Computed values

DFT-PBEsol run on Pd3PtSiGe3 (No. 6), with the lattice vectors of PtNi3SiGe3 finished: mean density of states in a window of roughly ±0.2 eV centred on EF = 0.219 states/eV per atom
DFT-PBEsol run on ordered InP0.5As0.5 (No. 160), (0001) plane strained biaxially by -1.5% finished: V/N = 26.2 A^3/atom
DFT (LDA) run on LuCoTeSe (P3m1) finished: mass density = 9.650 g cm⁻³, mean NN distance = 2.555 Å, lattice constant a = 3.736 Å, c lattice constant = 6.272 Å, mean bond length between the Lu site and its 7 nearest neighbours = 2.872 Å
DFT-PBEsol run on AlGaNP (No. 156), (0001) plane strained biaxially by +2% finished: V/N = 15.5 A^3/atom
HSE06@PBE run on SnHfPb2O6 (No. 25), (001) plane strained biaxially by +2.4% finished: calculated energy band gap = 3.48 eV
DFT-PBE run on Cs2Ge2Cl3Br3 (No. 8) finished: compression modulus = 9 GPa
DFT-PBEsol run on ZnCdC4N4S4 (No. 82) finished: lattice constant a = 11.03 Å, c lattice constant = 4.680 Å, mass density = 2.393 g cm⁻³, mean NN distance = 1.459 Å, minimum distance from C to its nearest neighbors = 1.175 Å, largest C–ligand distance in the first coordination shell = 1.175 Å; vs measured: a = 11.135, c = 4.376 Å (X-ray diffraction)
SevenNet-0 (machine-learned potential) run on rocksalt YbTe finished: V/N = 31.9 A^3/atom; vs measured: volume = 32.25 Å³/atom (diffraction)
PET-OMat-S+D3(BJ) (machine-learned potential) run on wurtzite GaN (P63mc), +0.75% biaxial strain in the (0001) plane finished: strain energy Es = 1.680 meV per atom, mean biaxial stress (tension positive) = 3.115 GPa
LAK run on MnInF3 (No. 160) finished: maximum site-projected spin moment = 4.629 μB
HSEsol run on SnSe2, nanosheet finished: calculated energy band gap = 1.47 eV
DFT-PBEsol run on Re2CsP2 (No. 139), with the lattice vectors of CsMn2P2 finished: mean NN distance = 2.606 Å, mean bond length between the Re site and its 4 nearest neighbours = 2.412 Å
PBEsol0 run on Sn2Ge2SSe3 (Pm), at 4 GPa finished: calculated smallest direct gap = 1.852 eV
DFT (r2SCAN) run on Ti3Se4 (No. 12) finished: calculated energy band gap = 0.00 eV; vs measured: band gap = 0 eV (metallic, no gap)
SevenNet-l3i5 (machine-learned potential) run on Ga2ZnIr2 (No. 139) (remark: without LO-TO splitting) finished: ω_max(Γ) = 266 cm-1
SCAN run on Ge2SbScO5 (No. 156) (remark: doubtful: it includes the strain energy of another functional's geometry) finished: ΔEf = -1.65 eV per atom
PET-OMat-S+D3(BJ) (machine-learned potential) run on Hf2TiS3Se3, sheet, +2% biaxial strain in its plane finished: lowest zone-centre optic mode frequency (negative when imaginary) = 52.83 cm-1
DFT-PBE run on TiAlSnLaO6 (No. 216), -3.6% strain along [001], no Poisson relaxation finished: electron effective mass = 1.07 m₀
HSE06@PBE run on BaPbSn2O6 (Imm2) finished: calculated smallest direct gap = 3.230 eV
DFT-PBE run on smithsonite (ZnCO3) (R-3c), -2% biaxial strain in the (10-10) plane finished: c lattice constant = 14.98 Å, mass density = 4.356 g cm⁻³, mean NN distance = 1.453 Å, minimum distance from Zn to its nearest neighbors = 2.092 Å, largest Zn–ligand distance in the first coordination shell = 2.159 Å; vs measured: unstrained ZnCO3 (R-3c): density = 4.4 g/cm³ (298 K); unstrained ZnCO3 (smithsonite, R-3c): a = 4.66, c = 15.02 Å
HSE06@PBE run on SnS2, nanosheet, biaxial in-plane strain ε = +0.75% finished: conduction band minimum below the vacuum level = 4.92 eV
r2SCAN+D3(BJ) run on As2Se3, nanosheet finished: ionization energy = 5.20 eV
DFT-PBEsol run on ordered In0.75Al0.25P (No. 8), with the lattice vectors of Ga3AlP4 finished: calculated energy band gap = 1.13 eV; vs measured: In0.75Al0.25P (alloy, P63mc): band gap = 2.05 eV (nanostructure, 300 K, cathodoluminescence)
DFT-PBEsol run on zincblende InAs, +2% uniaxial strain parallel to [111] finished: lattice constant a = 6.110 Å, mass density = 5.527 g cm⁻³, mean NN distance = 2.641 Å, minimum distance from As to its nearest neighbors = 2.641 Å, largest As–ligand distance in the first coordination shell = 2.661 Å, mean transverse normal strain = -0.464 %; vs measured: unstrained InAs (F-43m): density = 5.66 g/cm³ (given as specific gravity); unstrained InAs (zincblende, F-43m): a = 6.057 Å (298 K)